formula; space group; system; theory; result; expt.
UAsTe; P4/nmm; +1.5% biaxial strain in the (001) plane; PBEsol; "lattice constant a 4.133 Å; lattice constant c 8.479 Å; density 10.10 g/cm³; mean distance to the nearest neighbour 2.988 Å; shortest distance from As to its first shell of neighbours 2.922 Å; longest distance from As to its first shell of neighbours 2.949 Å"; "unstrained UAsTe (UGeTe type, I4/mmm): density = 9.836 g/cm³ (X-ray diffraction); unstrained UAsTe (P4/nmm): a = 4.167, c = 8.764 Å (diffraction)"
Bi2TeO6; Cmce; -; r2SCAN; "lattice constant a 5.383 Å; lattice constant b 16.65 Å; lattice constant c 5.387 Å; density 8.827 g/cm³; mean distance to the nearest neighbour 2.058 Å"; -